Simulation summary

compound  symmetry  case  theory  remark  calculated minimum vertical band gap [eV]  experiment
SnSi5  Imm2  at 1 GPa  revTPSS  -  0.493  -
tetragonal Mg₄NAsCl₂  I4̄m2  -  HSE06@PBE  -  2.332  -
InScSe3  P63/mmc  -  PW91  doubtful: the gap is so narrow that the bands may be crossed or inverted  0.056  -
rutile GeO₂  -  +0.5% biaxial strain in the (001) plane  GW (G0W0 from PBE)  -  3.564  unstrained GeO2 (rutile, P42/mnm): band gap = 4.68 eV
NaCl-type CsCl  -  -  HSE06  -  6.131  CsCl (Pm-3m): band gap = 8.1 eV
CuZnF3  Cmcm  at 16 GPa  RPBE+U  -  1.736  -
trigonal Ga₃P₂As  P3m1  at 6 GPa  HSE06@PBE  -  2.371  -
tetragonal Na₂Li₂SeTe  P4mm  -  PBEsol  -  2.142  -
trigonal Hf₂SSe₃  P3m1  -  GW (G0W0 from LDA)  -  1.795  Hf2SSe3 (alloy, P-3m1): band gap = 1.35 eV (300 K, optical absorption edge)
trigonal Al₂SeS  P3m1  +0.8% biaxial strain in the (0001) plane  HSE06  -  3.145  -
rhombohedral Al₂PAs  R3m  -1.5% biaxial strain in the (0001) plane  HSE06@PBE  -  2.936  -
GeS  R3m  -  optB86b-vdW  -  0.448  GeS (Pnma): smallest direct gap = 1.59 eV (single crystal, 295 K, photoreflectance)
monoclinic Sc₂Ga₂AlN₅  C2/m  on the lattice of Sc2In2AlN5  PBEsol  -  1.500  -
trigonal SiGe  P3m1  at 4 GPa  SCAN  -  0.827  -
SnGe₅Te₃Se₃  -  freestanding sheet  HSEsol  -  1.091  -
rhombohedral Sr₂SiCO₆  R32  on the lattice of Ca2SiCO6  PBE  -  3.958  -